1. Se2Ti (Fd-3m), (0 0 1)-oriented surface, t_film = 5.0 Å: HISS calculated smallest direct gap 1.837 eV; vs observed: Se2Ti (P-3c1): band gap = 0.11 eV (film, 2 layers, 10 K, ARPES)
2. Mg2SeI2 (P-3m1): PBEsol+D3(BJ) calculated smallest direct gap 2.777 eV